Simulation summary

Ti₃Zn₄Ge₃O₁₆ [P1] | r²SCAN | formation enthalpy -2.3 eV/atom
Tl₂Zr₂Sc₂C₃ [P3̄m1] | r²SCAN | formation enthalpy -0.7 eV/atom
V₂Ac₂LaN₆ [P4/nmm] | r²SCAN | formation enthalpy -1.5 eV/atom
KSiH₃S [C2/m] | HSE | formation enthalpy -0.5 eV/atom
AlFe₃Zr₂ [P6₃/mmc] | r²SCAN | formation enthalpy -0.3 eV/atom
ThAlLa₂SrN₃ [I4mm] | r²SCAN | formation enthalpy -1.2 eV/atom
HfMo7 [C2/m] | r²SCAN | formation enthalpy 0.0 eV/atom
Zn₃AsTe₂ [Imm2] | r²SCAN+rVV10 | formation enthalpy -0.3 eV/atom
Be₃Fe₂Ta [P6/mmm] | GGA-PBEsol | formation enthalpy -0.2 eV/atom
HfSiO₄ [P2₁/c] | r²SCAN | formation enthalpy -3.3 eV/atom [observed: HfSiO4 (I41/amd): formation enthalpy -2050 kJ/mol (powder, 298 K, drop solution calorimetry)]
Ba2O [P-3m1] | r²SCAN | formation enthalpy -1.7 eV/atom
NbVO5 [Pnma] | r²SCAN | formation enthalpy -2.7 eV/atom
TcGa₆InSi₈O₂₈ [P1] | r²SCAN | formation enthalpy -2.5 eV/atom
Zn₂IrBa [Cmcm] | r²SCAN | formation enthalpy -0.3 eV/atom
Bi₂Sr₂O₇ [Imma] | r²SCAN | formation enthalpy -1.9 eV/atom
Cu₄Ac₃Si₄ [Immm] | r²SCAN | formation enthalpy -0.6 eV/atom
GeB₃O₆ [P2₁/c] | r²SCAN | formation enthalpy -2.3 eV/atom
GaHf₂C [P6₃/mmc] | GGA-PBEsol | formation enthalpy -0.8 eV/atom
TiSc₇P₈ [Fm3̄m] | r²SCAN | formation enthalpy -1.6 eV/atom
SnBa₂S₄ [P2₁/c] | r²SCAN+rVV10 | formation enthalpy -1.7 eV/atom
ordered Mg₀.₂₅Hg₀.₂₅Zn₀.₅Te [I4̄] | r²SCAN+rVV10 | formation enthalpy -0.6 eV/atom
FeB [Pnma] | r²SCAN | formation enthalpy -0.3 eV/atom [observed: FeB (orthorhombic, Pnma): formation enthalpy -71.2 kJ/mol]
AlGaMgTe₄ [I4̄] | r²SCAN | formation enthalpy -0.7 eV/atom
IrBa₃O₆ [P2₁/c] | r²SCAN+rVV10 | formation enthalpy -2.3 eV/atom
CrGeO5 [P4/n] | r²SCAN+rVV10 | formation enthalpy -1.6 eV/atom
orthorhombic FeLaO₃ [Pnma] | r²SCAN+U+rVV10 | formation enthalpy -2.9 eV/atom [observed: formation enthalpy -1351 kJ/mol (compiled experimental thermochemistry)]
Sc₂Ca₂O₅ [Pnma] | r²SCAN+rVV10 | formation enthalpy -3.6 eV/atom
LuLa₂LiSi₂O₈F₂ [P2₁] | PBE0 | formation enthalpy -3.4 eV/atom
Sr3Y8CrF32 [Cm] | r²SCAN0 | formation enthalpy -4.4 eV/atom
CaMg4O5 [C2/m] | r²SCAN | formation enthalpy -3.0 eV/atom
GaAsO₄ [I4̄] | HSEsol | formation enthalpy -1.6 eV/atom [observed: GaAsO4 (P3121): formation enthalpy -240.6 kcal/mol (298 K)]
Pt₅Ni₄ [I4/mmm] | r²SCAN | formation enthalpy -0.1 eV/atom